Simulation summary

At the DFT (PBEsol) level, rhombohedral CaCeRu2O6 (R32, no. 155) (at a pressure of 2 GPa) shows a magnetic moment of 0.2 μB/atom.
Experiment gives FeCl2 (R-3m) a saturation moment per atom of 1.467 μB (single crystal, in a saturating field, 4.2 K, saturation magnetisation above the metamagnetic transition). At the WC level, monoclinic FeCl2 (C2/m, no. 12) (remark: not the ground state) shows a magnetic moment of 0.0 μB/atom.
At the DFT (r2SCAN) level, tetragonal Fe6PtAu (P4/mmm, no. 123) shows a magnetic moment of 2.2 μB/atom.
Measurements on MnCo2Si (Fm-3m) find a saturation moment per atom of 1.24 μB (bulk). At the DFT-LDA level, full-Heusler MnCo2Si shows a magnetic moment of 1.2 μB/atom.
At the WC level, trigonal CrTiNbN3 (P-3m1, no. 164) (ordering with P-3m1 symmetry, 33% of pairs unlike) shows a magnetic moment of 0.4 μB/atom.
According to LDA+U, monoclinic Cu2V2O7 (C2/m, no. 12) (remark: doubtful) has a magnetic moment of 0.2 μB/atom.
According to DFT (r2SCAN), cubic RuCo (Pm-3m, no. 221) has a magnetic moment of 1.7 μB/atom.
According to DFT (PBE), cubic MnFeNi6 (Fm-3m, no. 225) has a magnetic moment of 1.2 μB/atom.
At the DFT-LDA level, ScTiCu2 (P4/mmm) (-3.6% biaxial strain in the (001) plane, other dimensions held) shows a magnetic moment of 0.1 μB/atom.
At the DFT (PBE) level, rock-salt CrN (Fm-3m) (-3% uniaxial strain along [111], other dimensions held) (remark: not the ground state; doubtful) shows a magnetic moment of 1.2 μB/atom.
At the DFT (r2SCAN) level, orthorhombic Li2FeO3 (Cmc21, no. 36) (-2% (100) biaxial strain) shows a magnetic moment of 0.0 μB/atom.
According to DFT (PBE), MnO2 (P42nm) (-0.5% uniaxial strain along [110]) has a magnetic moment of 0.0 μB/atom.
At the DFT (r2SCAN) level, CaCr3Co4O12 (Im-3) shows a magnetic moment of 0.8 μB/atom.
According to LAK, rhombohedral VAlO3 (R-3, no. 148) (-4.5% (0001) biaxial strain) has a magnetic moment of 0.4 μB/atom.
At the DFT (PBEsol) level, tetragonal CoCu2Al3 (P4/mmm, no. 123) shows a magnetic moment of 0.1 μB/atom.
At the DFT (PBE) level, RuNi2Ge (Fm-3m) (on the lattice of RuNi2Sn) shows a magnetic moment of 0.3 μB/atom.